Stillinger-Weber (force field) gives Cd4TeSSe2 (P3m1) (-3% biaxial strain in the (0001) plane) an average volume per atom of 27.2 Å³ per atom.
When VSe2 (P-3m1) at ambient pressure is measured, a = 3.361, c = 6.101 Å (X-ray diffraction). r²SCAN+D3(BJ) gives VSe2 (P-3m1) (at 3 GPa) a cell length a of 3.292 angstrom, a cell length c of 5.921 angstrom, a theoretical density of 6.240 g cm⁻³, an average nearest-neighbor distance of 2.452 angstrom and an average distance from the V site to its 6 nearest neighbors of 2.452 angstrom.